Simulation summary

mercury selenogallate (#121) | an optimally tuned hybrid (PBE-based) | optimally tuned α_SR: 28.3 % | spread Ω of the Wannier function used in the optimal tuning: 2.68 Å²
Ru1 Sb2 U1 (#129) | DFT (r2SCAN) | maximum on-site magnetic moment: 2.30 μ_B | saturation magnetic polarisation J_s: 0.00 T | unsigned degree of spin polarisation at E_F: 0.0 % | min(E_non-FM) − E_FM: -51 meV per magnetic atom
Fe2 Sn1 (#227) | DFT-PBE | V/N: 14.8 Å³ per atom; vs measured: Fe2 Sn1 (P63/mmc): volume = 13.45 Å³/atom (diffraction)
paraelectric antimony sulfide iodide | rev-vdW-DF2 | magnetization M: 0.00 μB per atom